Calculated properties

VTaO4 (space group Cmmm, No. 65) | DFT-PBE | unit-cell edge length a 6.617 angstrom | b-axis lattice constant 6.742 angstrom | length of lattice vector c 3.036 angstrom | density ρ 7.255 g/cm3 | ⟨dNN⟩ 2.003 angstrom | minimum first-shell coordination distance d_min of V 2.007 angstrom
BaPbTi2O6 (space group Fm-3m, No. 225) | PET-OMat-S (machine-learned potential) | V/N 12.8 Å3/atom
moissanite-6H (SiC), started as P63mc (form 2) | DFT-PBE | theoretical min. direct gap 3.121 eV [experiment: SiC (3C, F-43m): smallest direct gap 5.8 eV (X5v-X1c critical point transition, assigned with band calculation, reflectivity)]
Sn3GeSi2N8 (space group Pm, No. 6), +1.6% biaxial strain in the (010) plane | PBE+D3(BJ) | strain energy 6.725 meV atom⁻¹ | avg. in-plane stress (+ = tension) 4.673 GPa
MgHfOs2C4 (space group P4mm, No. 99) | PET-OMAD-S (machine-learned potential) | formation energy 0.39 eV per atom
ScAlO3 (space group I4/mcm) | DFT-PBE | unit-cell edge length a 5.170 angstrom | length of lattice vector c 7.200 angstrom | density ρ 4.140 g/cm3 | ⟨dNN⟩ 1.925 angstrom [experiment: ScAlO3 (perovskite, Pnma): density 4.28 g/cm³]
RuCoNiSi6 (space group I4mm, No. 107), at 6 GPa | DFT-PBEsol | DOS within ~0.2 eV of EF 0.339 states/eV per atom
LaYAl2O6 (space group P4/mmm), at 1.5 GPa | optB88-vdW | theoretical band gap 3.22 eV
La2PtO4 (space group I4/mmm, No. 139) | vdW-DF-cx | V/N 14.9 Å3/atom
CdSnO2 (space group P4mm) | r2SCAN+D3(BJ) | unit-cell edge length a 3.887 angstrom | length of lattice vector c 4.420 angstrom | density ρ 6.543 g/cm3 | ⟨dNN⟩ 2.186 angstrom | minimum first-shell coordination distance d_min of Sn 2.170 angstrom | first-shell Sn bond distance (max.) 2.170 angstrom
B1 MgO | DFT (LDA) | highest Gamma-point phonon wavenumber of the calculated cell 580.0 cm-1
SiGe3 (space group P-6m2, No. 187), -1% uniaxial strain along [1-100] | GFN1-xTB (tight binding) | V/N 23.6 Å3/atom
RbAuC2N2 (space group R-3, No. 148), -1.6% biaxial strain in the (0001) plane | DFT-PBE | V/N 26.7 Å3/atom [experiment: unstrained RbAuC2N2 (C2/c): volume 22.07 Å³/atom (diffraction)]
Ga3NO3 (space group P63/m), +2.4% biaxial strain in the (10-10) plane | GFN1-xTB (tight binding) | V/N 14.4 Å3/atom
Ta6CN2 (space group P312, No. 149), +1.2% uniaxial strain along [0001] | DFT (LDA) | mean ε_trans -0.347 %
SrMgOS (space group R3m, No. 160), at 16 GPa | DFT-PBEsol | mh* (harmonic average over directions) 0.605 m_0
Fe3Ni2 (space group I4/mmm, No. 139) | DFT-PBEsol | V/N 11.1 Å3/atom
AlCu (space group P-6m2, No. 187), -1% uniaxial strain along [1-100] | DFT (LDA) | DOS within ~0.2 eV of EF 0.223 states/eV per atom | average Fermi velocity 8.180 10⁵ m/s | strain energy 0.594 meV atom⁻¹ | tension-positive uniaxial stress -1.553 GPa
CsCl-type AgCd | DFT-PBEsol | V/N 18.2 Å3/atom [experiment: volume 18.46 Å³/atom (diffraction)]
L10 NiPt, no spin | DFT-r2SCAN (remark: doubtful) | DOS within ~0.4 eV of EF 1.626 states/eV per atom
RbFePBr (space group Cc) | DFT-r2SCAN (remark: doubtful) | DOS within ~0.2 eV of EF 0.549 states/eV per atom
LiRh (space group P-6m2, No. 187) | DFT-PBEsol | unit-cell edge length a 2.636 angstrom | length of lattice vector c 4.355 angstrom | density ρ 6.963 g/cm3 | ⟨dNN⟩ 2.636 angstrom | minimum first-shell coordination distance d_min of Rh 2.636 angstrom | first-shell Rh bond distance (max.) 2.656 angstrom [experiment: a = 2.649, c = 4.357 Å (WC type)]
AlB4N5 (space group R3m) | GFN1-xTB (tight binding) | lowest zone-center optical phonon frequency (negative if imaginary) 162.8 cm-1
Ba2ZrTiO6 (space group P4mm, No. 99) | rigid-ion Morse (force field) (remark: doubtful) | V/N 13.8 Å3/atom
TaC (space group P63mc, No. 186) | revPBE | DOS within ~0.2 eV of EF 0.354 states/eV per atom
Ba2ZnOsO6 (space group Fm-3m, No. 225) | DFT-PBE | net spin moment 0.20 μB per atom
body-centered cubic Mo | DFT-PBE | DOS within ~0.2 eV of EF 0.615 states/eV per atom | average Fermi velocity 8.061 10⁵ m/s
PtAuZn2Ge2 (space group R3m) | PET-OMat-S (machine-learned potential) | V/N 18.8 Å3/atom
HfVO4 (space group Pc, No. 7), spins alternating (001) planes | DFT-r2SCAN | maximum spin magnetic moment on a single atom 0.713 μ_B
Cd4HgTe5 (space group Imm2, No. 44) | DFT-PBE | formation energy -0.41 eV per atom
Sr2ZrHfO6 (space group P4/mmm, No. 123) | DFT-PBEsol | density ρ 6.425 g/cm3 | ⟨dNN⟩ 2.230 angstrom | unit-cell edge length a 4.119 angstrom | length of lattice vector c 8.239 angstrom | average nearest-neighbor distance at the 6-coordinate Hf site 2.059 angstrom
VTi2NbSi8 (space group Amm2, No. 38) | DFT (LDA) (remark: doubtful: it includes the strain energy of another functional's geometry) | formation energy -0.54 eV per atom